crystal, symmetry, experiment, theory, bulk modulus [GPa]
Pt4NiAl3, I4/mmm, -, GGA-PBEsol, 221
CdPb2Se2Te, P-3m1, -, GGA-PBEsol, 55
Be4SO3, P-43m, -, GGA-PBEsol, 168
Ti3N4, R-3m, Ti3N4 (I-43d): bulk modulus 290 GPa (X-ray P-V equation of state in a diamond anvil cell), GGA-PBEsol, 236
Fe2LaSbAs, Cmcm, -, PET-OMat-S (machine-learned potential), 95
Cu2ScMg, P6_3/mmc, -, PET-OMAD-S (machine-learned potential), 84
IrWGe, F-43m, -, HSE, 242
RuNbZr, I4mm, -, PET-MAD-S 1.6 (machine-learned potential), 143